First-principles data

Compound, Symmetry, Functional, Density of states within about 0.2 eV of the Fermi level [states/eV per atom], Mean Fermi velocity [10⁵ m/s], Melting point [K], observed
B2 AlNi, Pm-3m, DFT-r2SCAN, 0.400, 7.555, 2067, melting point 1955 K (differential thermal analysis)